Calculations on ErTa2N4 (space group Pnma) with r2SCAN (remark: 4f moments left out) yield a net magnetic moment of 0.00 μB per atom.

With r2SCAN+rVV10, we obtain for ordered Hg0.4Cd0.4Zn0.2Te (space group Cm) a net magnetic moment of 0.00 μB per atom.

With RPBE, we obtain for the Ti5Ga4(10-10) surface (space group P63/mcm) an adsorption energy of O by RPBE of -3.23 eV, an adsorption energy of CO by RPBE of -2.46 eV and an adsorption energy of O less that of CO by RPBE of -0.77 eV.

Calculations on YIr2Si (space group P63/mmc) with r2SCAN+rVV10 yield a bulk modulus of 209 GPa.

Calculations on L12 ZrIr3 (space group Pm-3m) with r2SCAN yield a formation energy of -0.80 eV per atom.

With r2SCAN, we obtain for Y3AgN (space group Pnma) a net magnetic moment of 0.00 μB per atom.

With r2SCAN+rVV10, we obtain for CsCl-type YIn a density of 6.49 g/cm³, an energy above competing phases of 8 meV/atom, a cohesive energy of 4.11 eV/atom and a states at Fermi level of 0.45 per eV per atom.

Calculations on the Lu4AlN3(10-10) surface (space group P63/mmc) with r2SCAN yield a surface energy of 1.42 J/m².

With HSE06, we obtain for BaZnO2 (space group P3121) a computed least direct gap of 4.00 eV and a computed band gap with spin-orbit coupling of 3.98 eV.

Calculations on the neutral In vacancy (V_In) in SrPdIn4 (space group Cmcm) with r2SCAN yield a change of the net moment by a vacancy of 0.00 μB.

Calculations on CaLa12Ni6 (space group Im-3) with r2SCAN+rVV10 yield a computed band gap of 0.00 eV.

Calculations on Ni2V4O9 (space group P-1) with r2SCAN+U yield a net magnetic moment of 0.00 μB per atom.

Calculations on ordered Hg0.5Cd0.5Se (space group I-42d) with r2SCAN+rVV10 yield a volume of 28.7 Å³ per atom.

Calculations on orthorhombic Ca3Mn2O7 (space group Cmc21) with HSE06 yield a computed least direct gap of 2.72 eV, a density of 4.31 g/cm³ and an energy above competing phases of 11 meV/atom. In experiments on it, the band gap is 1.29 eV (polycrystal, 295 K, diffuse reflectance).

With r2SCAN, we obtain for CuAlOS (space group P21/c) a density of 3.74 g/cm³, an energy above competing phases of 101 meV/atom and a cohesive energy of 4.98 eV/atom.

With r2SCAN, we obtain for Ag2HgSiSeS3 (space group Cm) a binding energy of a hydrogen-like acceptor of 124.1 meV, an orbital radius of a hydrogen-like acceptor of 4.5 Å, a binding energy of a hydrogen-like donor of 15.3 meV, an orbital radius of a hydrogen-like donor of 35.1 Å and a static permittivity that screens a point charge of 13.5.

Calculations on PdCu24Al7 (space group Imm2) with r2SCAN yield a shear modulus of 55 GPa and a Young's modulus of 147 GPa.

Calculations on ordered Mg0.25Hg0.5Cd0.25S (space group I-42m) with r2SCAN+rVV10 yield a density of 5.62 g/cm³, an energy above competing phases of 42 meV/atom and a cohesive energy of 2.82 eV/atom.

Calculations on KTlGeTe5 (space group I4/mcm) with derived from HSE06, and from the study of doping limits (r2SCAN+rVV10, against HSE06's band edges) yield a span between the two doping limits of 0.85 eV.

With r2SCAN, we obtain for Na3BrCl2 (space group P-3m1) a density of 2.60 g/cm³, an energy above competing phases of 6 meV/atom and a cohesive energy of 3.19 eV/atom.

Calculations on CaLaFeTiO6 (space group P21) with r2SCAN yield a density of 5.37 g/cm³, an energy above competing phases of 13 meV/atom and a cohesive energy of 6.35 eV/atom.

With r2SCAN, we obtain for Lu15InZr16O56 (space group C2) a density of 6.11 g/cm³, an energy above competing phases of 137 meV/atom and a cohesive energy of 7.22 eV/atom.

With HSE06, we obtain for SrFeTeO6 (space group C2) a computed least direct gap of 2.20 eV and a computed band gap with spin-orbit coupling of 2.04 eV.

With r2SCAN+rVV10, we obtain for Nd3MnBi5 (space group P63/mcm) (remark: 4f moments left out) a net magnetic moment of 0.43 μB per atom.

With r2SCAN+rVV10, we obtain for Sm3RuGa3 (space group C2/m) a formation energy of -0.65 eV per atom.

With r2SCAN+rVV10, we obtain for Sn4SeBr6 (space group Cm) a volume of 30.3 Å³ per atom.

With HSE06, we obtain for BaCu2SnS4 (space group P3121) a volume of 23.4 Å³ per atom.

Calculations on rhombohedral LaOF with DD-r2SCANH with spin-orbit coupling yield an excess of the least direct gap over the band gap by DD-r2SCANH of 0.00 eV.

Calculations on the ordered Mg0.25Cd0.75Te0.9375Se0.0625(31-42) surface (space group R3m) with r2SCAN yield a surface energy of 0.44 J/m².

With r2SCAN+rVV10, we obtain for CaCd2P2 (space group P-3m1) a density of 4.91 g/cm³, an energy above competing phases of -111 meV/atom and a cohesive energy of 3.11 eV/atom. Measurements on CaCd2P2 (P-3m1) find a density of 4.87 g/cm³ (CaAl2Si2 type, X-ray density, X-ray diffraction).

Calculations on Sc on Zr's site in ZrO2 (space group Pca21) with r2SCAN, against HSE06's band edges yield a defect's donor level, below the conduction-band bottom of 4.56 eV, a defect's acceptor level, above the valence-band top of 0.94 eV and a defect's deepest level, from the nearer band edge of 0.94 eV.

With band alignment in G0W0 (on r2SCAN's bands), we obtain for the Cs3Bi2I6Cl3(0001) surface (space group P-3m1) (remark: the crystal distorts in a learned potential) an ionisation energy by G0W0 of 7.16 eV, an electron affinity by G0W0 of 3.72 eV, a margin for making hydrogen at pH 7 by G0W0 of 0.31 eV, a margin for making oxygen at pH 7 by G0W0 of 1.91 eV and a limiting margin for splitting neutral water by G0W0 at the most stable face of 0.31 eV.